DFT results

monoclinic ordered GeSe₀.₅S₀.₅ (Pm)
functional: HSE
calculated VBM–CBM gap: 0.62 eV
observed: GeSe0.5S0.5 (alloy, Pnma): band gap 1.38 eV (polarised absorption and photoreflectance)

tetragonal K₂WBrCl₅ (I4mm)
functional: GGA-PBEsol
remark: doubtful: it includes the strain energy of another functional's geometry
enthalpy of mixing ΔH_mix from the Fm3̄m end members K₂WCl₆ and K₂WBr₆: 3.157 meV atom⁻¹

TaWO4 (Cmmm), (010) surface, 3.6 Å film
functional: LDA
density of states N(E) averaged over approximately E_F ± 0.2 eV: 0.561 states/eV per atom

monoclinic Ti₂MoWC₂N₂ (Pm)
functional: r²SCAN
remark: doubtful: it includes the strain energy of another functional's geometry
enthalpy of mixing ΔH_mix from the P3m1 end members TiWCN and TiMoCN: -0.591 meV atom⁻¹

tetragonal FeTe (P4/nmm), sheet, 3 layers
functional: LDA
density of states N(E) averaged over approximately E_F ± 0.2 eV: 0.643 states/eV per atom
spin polarization P close to the Fermi level: 35.81 %
highest spin magnetic moment among all atomic sites: 2.376 Bohr magnetons

delafossite PdCoO₂ (R3̄m), copper substituting for cobalt (Cu_Co), site fraction 1/7
functional: r²SCAN+rVV10
density of states N(E) averaged over approximately E_F ± 0.4 eV: 0.213 states/eV per atom
spin polarization P close to the Fermi level: -25.06 %
M_tot per cell: 1.722 Bohr magnetons
highest spin magnetic moment among all atomic sites: 0.882 Bohr magnetons

monoclinic Bi₂InSbTe₆ (Cm), atomically thin sheet, 1-layer
functional: PBE+D3(BJ)
remark: doubtful
valence band maximum below the vacuum level: 5.05 eV

rhombohedral MgZn₅O₆ (R3), manganese substituting for zinc (Mn_Zn) (site 2 of 3), site fraction 1/10
functional: HSE
calculated highest occupied to lowest unoccupied eigenvalue gap: 1.951 eV
M_tot per cell: 5 Bohr magnetons
highest spin magnetic moment among all atomic sites: 4.498 Bohr magnetons

orthorhombic HfTa₂ZrNbC₅(0 1 0) slab (Imm2), film 9.0 angstroms in thickness
functional: GGA-PBEsol
specific surface energy: 1.69 J/m2

Sc2AlN3 (C2/m)
functional: GGA-PBE
compression modulus: 207 GPa

InAs, (10-10) film, about 8 Å thick, with Sb for the outermost As
functional: PW91
calculated minimum vertical band gap: 0.260 eV

cubic elemental ruthenium(1 1 1) slab (Fm3̄m), film 6.5 angstroms in thickness
functional: WC
remark: doubtful: it includes the strain energy of another functional's geometry
specific surface energy: 2.59 J/m2

monoclinic Li₄AgF₅ (C2/m), neutral missing lithium atom (V_Li) (5-fold site), 30-atom cell, μ_i = μ_i(pure element)
functional: GGA-PBEsol
formation energy E_f: 4.86 eV

hexagonal NbMoB₄(112̄0) slab (P6/mmm), film 4.6 angstroms in thickness
functional: GGA-PBEsol
average nearest-neighbor distance: 1.952 Å
slab thickness between the outermost nuclei: 3.074 Å
smallest interatomic separation: 1.743 Å

In2Ga3AlAs6 (Cm)
functional: GGA-PBEsol
mean atomic volume: 24.5 Å3/atom

rhombohedral Fe₃Co₂(0001) slab (R3̄m), film 12.3 angstroms in thickness
functional: LDA
magnetic moment: 2.17 μB/atom